Simulation summary

compound, space group, case, theory, remark, result, measured
Sr2Bi2O5, P21/c, -, PBE, -, volume per atom 18.0 Å^3/atom, -
cubic caesium cadmium fluoride (CsCdF3), Pm-3m, in the unit cell of CsPbF3, LDA, -, mean distance to the closest neighbouring atom 2.554 Å; average Cd-site bond length (6 nearest neighbors) 2.359 Å, -
monoclinic N3NbTi2, C2/m, "C2/m ordered phase, 50% dissimilar pairs", rev-vdW-DF2, -, computed energy gap 0.00 eV, -
hcp elemental cadmium, -, -, r2SCAN, -, minimum optical phonon frequency ω_min at the Γ point (imaginary modes negative) 35.24 cm-1, -
W3VSe6Te2, Pmm2, -, PBE+D3(BJ), -, formation enthalpy -0.45 eV per atom, -
hexagonal close-packed nickel, -, -, r2SCAN, doubtful, net spin moment 0.73 μB/atom, Ni (Fm-3m): saturation moment per atom = 0.6 μB (bulk)
Sc2InN3, C2/m, C2/m order with 50% unlike pairs, r2SCAN, -, formation enthalpy -1.43 eV per atom, -
tetragonal N2NbTa, P4/mmm, -, PET-MAD-S 1.6 (machine-learned potential), without LO-TO splitting, highest optical phonon frequency at Γ 428 cm-1, -
tetragonal AgCs2F6Y, I4/mmm, -, LDA, -, cell length a 6.345 Å; c lattice constant 8.972 Å; volumetric mass density 5.301 g/cm^3; mean distance to the closest neighbouring atom 2.362 Å, -
monoclinic HfO6Sr2Zr, C2/m, -, PBEsol, -, computed energy gap 3.66 eV, -
cubic NbTaW2, F-43m, -, PBEsol, -, second-order elastic constant C44 66.50 GPa; Poisson's ratio (Voigt–Reuss–Hill average) 0.360; polycrystalline P-wave velocity 4.755 km s⁻¹; polycrystalline shear wave velocity 2.222 km s⁻¹; elastic Debye temperature θD 292.8 K, -
NbS2, P-3m1, -, GFN1-xTB (tight binding), -, N(E) within ~0.2 eV of EF 1.101 states/eV per atom; Fermi-surface average of vF 2.107 10⁵ m/s; Hill shear modulus 30.71 GPa; Young's modulus E in the Hill approximation 81.67 GPa; second-order elastic constant C11 119.0 GPa; second-order elastic constant C12 41.18 GPa, -
orthorhombic HfN4Zr3, Cmmm, -, MACE-MPA-0 (machine-learned potential), -, formation enthalpy -1.77 eV per atom, -
monoclinic elemental selenium (Se), C2/m, -, LDA, doubtful, N(E) within ~0.2 eV of EF 0.237 states/eV per atom, -
rhombohedral chromium sesquioxide (Cr2O3), R-3c, -, PBEsol, -, computed direct band gap 1.433 eV, "Cr2O3 (corundum, R-3c): smallest direct gap = 3.2 eV (film, 300 K, UV-Vis-IR absorption)"
gallium monosulfide (GaS), -, "atomically thin sheet, uniaxially strained in-plane by +1.5%, normal to a shortest lattice vector", WC, -, computed direct band gap 2.661 eV, -